First-principles data

- InO3Sc in Pm-3m, no. 221: MACE-MPA-0 (machine-learned potential) (remark: without LO-TO splitting) top zone-centre optical mode 612 cm⁻¹
- Cl2IK3 in P-6m2, no. 187, at 8 GPa: DFT-LDA (remark: without LO-TO splitting) top zone-centre optical mode 268 cm⁻¹
- BiInO2Te in I4mm, no. 107: SevenNet-l3i5 (machine-learned potential) (remark: without LO-TO splitting) top zone-centre optical mode 454 cm⁻¹
- Hg5Se2Te3 in Cm, no. 8: Stillinger-Weber (force field) (remark: without LO-TO splitting) top zone-centre optical mode 206 cm⁻¹
- α-Cl2Mg, +1% biaxial strain in the (0001) plane: PBE+D3(BJ) (remark: without LO-TO splitting) top zone-centre optical mode 339 cm⁻¹
- GaS, ultrathin sheet, +2.4% biaxial strain in its plane: r2SCAN+SOC (remark: without LO-TO splitting) top zone-centre optical mode 348 cm⁻¹
- HfZrO4 in Cmmm, at 12 GPa: DFT (PBEsol) (remark: without LO-TO splitting) top zone-centre optical mode 844 cm⁻¹
- CaN2Zn2 in P-3m1, no. 164, on the lattice of SrZn2N2: DFT (PBE) (remark: without LO-TO splitting) top zone-centre optical mode 382 cm⁻¹
- BaAg2ZrTe4 in Cmm2, +1% uniaxial strain along [100]: DFT (PBE) (remark: without LO-TO splitting) top zone-centre optical mode 230 cm⁻¹
- rock salt CdO, at 12 GPa: TPSS (remark: without LO-TO splitting) top zone-centre optical mode 323 cm⁻¹ [experiment: CdO (rocksalt, Fm-3m) at ambient pressure: highest zone-centre phonon 262 cm⁻¹ (infrared measurements)]
- Bi2Sb2SeTe5 in Pm, no. 6: PET-MAD-S 1.6 (machine-learned potential) (remark: without LO-TO splitting) top zone-centre optical mode 172 cm⁻¹
- Ge3STe2 in I4/mmm, no. 139: PET-OMAD-S (machine-learned potential) (remark: without LO-TO splitting) top zone-centre optical mode 157 cm⁻¹